MgGdBO$_{4}$ (Pnma) by hybrid DFT (HSE06) -> computed band gap 6.3 eV
calcium magnesium nitride (CaMg$_{2}$N$_{2}$) (P$\bar{3}$m1) by hybrid DFT (HSE06) -> computed band gap 3.3 eV; vs expt.: band gap 3.2 eV (trigonal P-3m1, powder, 300 K, diffuse reflectance)
Ba3HfO5 (P4/ncc) by DFT (r2SCAN) -> computed band gap 3.3 eV
MgAg$_{2}$SiSe$_{4}$ (I$\bar{4}$2m) by hybrid DFT (HSE06) -> computed band gap 1.8 eV
Ta$_{2}$CTe$_{2}$ (R$\bar{3}$m) by rev-vdW-DF2 -> computed band gap 0.0 eV
Mo$_{3}$V$_{2}$Te$_{10}$ (C2/m) by vdW-DF-cx -> computed band gap 0.0 eV
MgNb2O6 (P-3) by DD-r²SCANH with spin-orbit coupling -> computed band gap 5.8 eV; vs expt.: MgNb2O6 (Pbcn): optical gap 4.2 eV (single crystal, 15 K, optical absorption edge)
NaGe$_{10}$MoTe$_{8}$Se$_{4}$ (P3m1) by HSEsol -> computed band gap 0.5 eV